DFT results

## BaLa2Cu (No. 166)
PBEsol results
remark: without LO-TO splitting
highest phonon wavenumber at q = 0 (without LO–TO splitting): 140 cm-1

## NbCo2NiSi5 (No. 156), +0.5% [1-100] uniaxial strain
PET-MAD-S 1.6 (machine-learned potential) results
E(ε) − E(0): 0.259 meV atom⁻¹
stress along the uniaxial loading direction (positive for tension): 1.191 GPa

## BaCu4As2 (No. 166)
r2SCAN-L results
density of states within about 0.2 eV of the Fermi energy: 0.239 states/eV per atom

## C14H14N4O4 (P-1), at 2 GPa
HSE06+D3(BJ) results
remark: doubtful
effective mass of electrons: 2.38 m_e

## C16H22O8 (No. 2), P = 2 GPa
evGW@r2SCAN results
calculated energy band gap: 6.04 eV

## Ag6Si2O7 (No. 13), +3% [010] uniaxial strain
r2SCAN results
V/N: 13.6 Å³/atom
observed: unstrained Ag6Si2O7 (P2/c): volume 13.57 Å³/atom (diffraction)

## Fe7Mn3PdNi3 (No. 99)
rev-vdW-DF2 results
remark: doubtful: it includes the strain energy of another functional's geometry
ΔH_f: 0.01 eV/atom

## TaW3S7Te (No. 156)
TM results
calculated energy band gap: 0.00 eV